Computed values

Formula, Space group, System, Theory, Remark, Result, experiment
In3BAs2Sb2, No. 8, -, MACE-MPA-0+D3(BJ) (machine-learned potential), without LO-TO splitting, ω_max(Γ) 469 cm^-1, -
Sr2Rh5Ge4, No. 69, "Al_Ge, 1 in every 12 substituted", r2SCAN meta-GGA, -, a-axis length 5.788 Å; b lattice parameter 10.10 Å; c 14.22 Å; ⟨d⟩ from the doped site to its 5 NNs 2.510 Å; per-atom volume change ΔV/V0 -0.015 %, -
BN, No. 187, -, rev-vdW-DF2, -, volume per atom 8.8 A^3/atom, BN (F-43m): volume 5.91 Å³/atom (diffraction)
Mg4La2NdAg4, No. 71, -, PET-OMat-S (machine-learned potential), -, G_VRH 11.97 GPa; Hill Young's modulus EH 33.17 GPa; highest zone-center phonon frequency of the computed cell 252.8 cm^-1; Hill-averaged Poisson ratio 0.385; polycrystalline longitudinal sound velocity 3.342 km/s; transverse acoustic velocity vT in polycrystalline form 1.444 km/s, -
Al2TiO5, Cmc21, "Zn substituting for Al (site 1 of 2), 1 in 12", AM05, -, total magnetic moment per cell 1 μ_B; maximum spin magnetic moment on a single atom 0.202 μ_B, -
chalcopyrite CuInS2, I-42d, "Ru substituting for In, 1 in 8", r2SCAN meta-GGA, -, substitutional energy 2.18 eV, -
Zr2PdSi2, No. 71, "(100) slab, thickness t = 5.7 Å", HISS, -, WF 3.84 eV, -
Co2Ni8Zn, C2/m, -, PET-OMat-S (machine-learned potential), -, volume per atom 11.0 A^3/atom, -
orthorhombic MoO3, -, "Li_Mo, 25% Li-doped", rVV10, -, total magnetic moment per cell 3 μ_B; maximum spin magnetic moment on a single atom 0.768 μ_B, -
LiAgMoO4, No. 82, -, r2SCAN meta-GGA, -, heat of formation -1.78 eV/atom, -
BaMgSi, Pnma, "(010) surface, 4.8 Å film", PBEsol+D3, -, electron affinity (EA) 0.95 eV, -
Ga3AlAs2Sb2, No. 8, -, r2SCAN+SOC, doubtful: it includes the strain energy of another functional's geometry, heat of formation -0.32 eV/atom, -
Hf2Au3Cu, No. 99, "(110) slab, thickness t = 7.4 Å", DFT (PBEsol), -, mean density of states in a window of roughly ±0.2 eV centred on EF 0.514 states/eV per atom, -
Sc2S3, No. 70, "(100) slab, thickness t = 3.7 Å", HSE06 hybrid DFT, -, electron affinity (EA) 3.77 eV, -
Co7Cu, No. 44, -, EAM (force field), -, G_VRH 65.58 GPa; Hill Young's modulus EH 175.4 GPa; Hill-averaged Poisson ratio 0.338; polycrystalline longitudinal sound velocity 5.510 km/s; transverse acoustic velocity vT in polycrystalline form 2.727 km/s; elastic Debye temperature θD 407.3 K, -
Hf4Co2SnSb, P-1, -, PET-OMat-S (machine-learned potential), -, transverse acoustic velocity vT in polycrystalline form 2.011 km/s; elastic Debye temperature θD 248.8 K, -
FeAlGe, No. 131, "Ni_Fe, 1 in every 8 substituted", r2SCAN meta-GGA, -, substitutional energy -0.79 eV, -
GdScGe, No. 139, "(100) slab, thickness t = 6.3 Å", HSE12s, -, mean density of states in a window of roughly ±0.2 eV centred on EF 0.544 states/eV per atom; spin polarization around the Fermi energy 43.59 %; maximum spin magnetic moment on a single atom 7.496 μ_B, -
D019 Ti3Al, -, "Pb_Ti, 1 in every 18 substituted", r2SCAN0, doubtful, theoretical largest energy gap near the Fermi level 0.745 eV; theoretical E_LUMO − E_HOMO 0.745 eV, "undoped Ti3Al (P63/mmc): band gap 0 eV (metallic, no gap)"
Zr3GaN, No. 63, "O_N, 1 in every 6 substituted", r2SCAN meta-GGA, -, a-axis length 3.406 Å; b lattice parameter 11.38 Å; c 8.836 Å; ⟨d⟩ from the doped site to its 6 NNs 2.305 Å; per-atom volume change ΔV/V0 -0.220 %, -
FeCoSi, -, "(010) film, about 7 Å thick", PBEsol+DMFT, -, maximum dynamically screened moment of a d shell in the paramagnetic state 2.109 μ_B; highest instantaneous on-site magnetic moment of the d electrons 2.458 μ_B, -
KGaPH, No. 156, "As_P, 16.7% As-doped", HSE06 hybrid DFT, -, a-axis length 3.948 Å; c 6.051 Å; ⟨d⟩ from the doped site to its 3 NNs 2.476 Å; per-atom volume change ΔV/V0 1.121 %, -
CuAu-type NbIr, -, "As_Ir, 1 in every 16 substituted", OFR2, -, mean density of states in a window of roughly ±0.4 eV centred on EF 0.765 states/eV per atom, -
VPtSe4, -, "P substituting for Se (site 3 of 4) in a sheet, 12.5% P", HSEsol, -, theoretical largest energy gap near the Fermi level 0.698 eV; theoretical E_LUMO − E_HOMO 0.698 eV; total magnetic moment per cell 1 μ_B; maximum spin magnetic moment on a single atom 0.918 μ_B, -
WRuCuNi, No. 47, -, MACE-MPA-0 (machine-learned potential), -, volume per atom 13.1 A^3/atom, -
Hf6PdGa2, No. 189, "neutral Ar_i, relative to the pure elements, supercell of 27 atoms", PET-MAD-S 1.6 (machine-learned potential), -, formation enthalpy 6.64 eV, -
ZnSnAsSb, No. 9, "(010) slab, thickness t = 8.6 Å", HISS+SOC, -, theoretical band gap 0.98 eV, -
Zr6MnIn2, No. 189, "neutral Mn_In, 27-atom supercell", r2SCAN+rVV10, -, mean density of states in a window of roughly ±0.4 eV centred on EF 1.117 states/eV per atom, -
MoW5Fe2S8, No. 1, -, DFT (PBEsol), -, theoretical band gap 0.00 eV, -
BaCoAuP, No. 129, "(100) slab, thickness t = 7.6 Å", HSE06 hybrid DFT, -, mean density of states in a window of roughly ±0.2 eV centred on EF 0.287 states/eV per atom, -
KZrO3, No. 12, -, DFT (PBEsol), -, G_VRH 43.11 GPa; Hill Young's modulus EH 113.8 GPa; highest zone-center phonon frequency of the computed cell 969.5 cm^-1; Hill-averaged Poisson ratio 0.319; polycrystalline longitudinal sound velocity 6.261 km/s; transverse acoustic velocity vT in polycrystalline form 3.226 km/s, -
YAgAl4Ge2, No. 166, "Cu_Ag, 1 in every 4 substituted", EV93, -, mean density of states in a window of roughly ±0.4 eV centred on EF 0.229 states/eV per atom, -